Calculated properties

compound & space group & system & functional & remark & result & measured \\
\hline
rutile GeO$_2$ & - & - & DD-PBE0 & - & computed maximum bandgap in the neighbourhood of the Fermi energy 4.472 eV; computed E$_{LUMO}$ − E$_{HOMO}$ 4.472 eV & band gap = 4.68 eV (rutile, 10 K, optical absorption) \\
Ag$_2$MnCr$_2$S$_6$ & C2/m & (010) surface plane, 10.2 Å slab & DFT-r2SCAN & - & surface energy 0.68 J/m² & - \\
ThZrTiO$_6$ & Cm & neutral vacancy on the thorium sublattice ($\mathrm{V_{Th}}$), 36-site supercell, all Δμ = 0 relative to the elemental phases & MACE-MPA-0+D3(BJ) (machine-learned potential) & - & formation energy 17.44 eV & - \\
Mg$_4$RhGa & I4/mcm & neutral vacancy on the rhodium sublattice ($\mathrm{V_{Rh}}$), 24-site supercell, all Δμ = 0 relative to the elemental phases & optB88-vdW & doubtful: it includes the strain energy of another functional's geometry & formation energy 2.06 eV & - \\
Mn$_3$Co$_4$Ga & I4/mmm & (100) surface plane, 7.9 Å slab & DFT-HSE06 & doubtful: it includes the strain energy of another functional's geometry & surface energy 1.23 J/m² & - \\
TiAu$_2$ & I4/mmm & - & PBEsol+DMFT & - & largest persistent d-electron local moment in the paramagnet 0.429 μB; max. instantaneous d moment 1.687 μB & - \\
Ba3Fe2ZnO9 & P-3m1 & - & DFT-PBEsol & - & density of electronic states g(E) within roughly 0.4 eV on either side of the Fermi level 0.333 states/eV per atom; spin polarisation of the electronic states near the Fermi level -12.39 %; highest spin moment of any atom 2.295 μB & - \\
TiV5 & C2/m & (110) surface, 3.6 Å film & DFT-r2SCAN & - & work function Φ 4.01 eV & - \\
BiSbS$_3$ & C2/m & nanosheet, 1-layer-thick film & r2SCAN+D3(BJ) & - & cleavage energy 0.27 J/m² & - \\
WMoCr & P4/nmm & (100) surface, 6.1 Å film & DFT-r2SCAN & - & density of electronic states g(E) within roughly 0.2 eV on either side of the Fermi level 1.049 states/eV per atom & - \\
YSc2Zn & P4mm & - & OFR2 & - & density of electronic states g(E) within roughly 0.4 eV on either side of the Fermi level 1.360 states/eV per atom & - \\
B2 RhIn & - & iron on the indium site ($\mathrm{Fe_{In}}$), 1/16 substitution & DFT-PBEsol & - & density of electronic states g(E) within roughly 0.4 eV on either side of the Fermi level 0.546 states/eV per atom; spin polarisation of the electronic states near the Fermi level -14.21 %; total spin moment per cell 3.816 μB; highest spin moment of any atom 3.245 μB & - \\
La$_7$In & Fm$\bar{3}$m & neutral indium on the lanthanum site ($\mathrm{In_{La}}$) (next to 2 In and 10 La), periodic cell with 32 atoms & DFT-r2SCAN & - & density of electronic states g(E) within roughly 0.4 eV on either side of the Fermi level 1.360 states/eV per atom & - \\
TiGeN$_2$O & Cc & (010) surface plane, 6.0 Å slab & DFT-r2SCAN & - & computed smallest valence-to-conduction band gap at the same k-point 2.287 eV & - \\
Fe$_3$PtPd$_2$ & Pmmm & (110) surface plane, 6.5 Å slab & DFT-PBEsol & - & average nearest-neighbor distance ⟨d$_{NN}$⟩ 2.585 Å; slab thickness between the outermost nuclei 4.324 Å; shortest interatomic distance 2.569 Å & - \\
LiAgHgSnS3Te & P1 & - & SG4 & - & formation energy per atom -0.38 eV/atom & - \\
Heusler MnCo$_2$Si & Fm$\bar{3}$m & tantalum on the cobalt site ($\mathrm{Ta_{Co}}$), 1/16 substitution & DFT-PBEsol & doubtful: the average over energy may be far from the value at the Fermi level itself, and can even change the other way & spin polarisation of the electronic states near the Fermi level 41.10 % & - \\
BiFeO$_3$ & R$\bar{3}$ & antimony on the bismuth site ($\mathrm{Sb_{Bi}}$), 1/8 substitution & DFT-PBEsol & - & a 5.194 Å; c 18.46 Å; ⟨d$_{NN}$⟩ (dopant site, 3-fold coordination) 1.984 Å; ΔV$_{atom}$/V$_{atom}$ 0.985 % & - \\
Sr2AlGeAs & P21/m & (100) surface, 14.6 Å film & DFT-PBEsol & - & E$_{vac}$ − E$_{CBM}$ 3.09 eV & - \\
Ra$_2$AuO$_3$ & Immm & (001) surface plane, 6.7 Å slab & DFT-r2SCAN & - & computed energy gap 0.00 eV & - \\
Cr2Rh3Zn & P4/mmm & - & DFT-r2SCAN & - & atomic volume 13.5 Å³/atom & - \\
NiAg$_2$Cu$_5$ & R3m & lithium on the copper site ($\mathrm{Li_{Cu}}$) (site 2 of 5), Li doping level: 5% & WC & - & density of electronic states g(E) within roughly 0.4 eV on either side of the Fermi level 0.471 states/eV per atom; spin polarisation of the electronic states near the Fermi level -11.52 %; highest spin moment of any atom 0.195 μB & - \\
CsBr$_3$ & R$\bar{3}$m & (11$\bar{2}$0) surface plane, 6.4 Å slab & DFT-PBEsol & - & E$_{vac}$ − E$_{CBM}$ 4.47 eV & - \\
Cs$_2$Ga$_3$ & Fmmm & neutral fluorine interstitial ($\mathrm{F_{i}}$), supercell of 30 atoms, under cesium-rich conditions & DFT-r2SCAN & - & formation energy -4.28 eV & - \\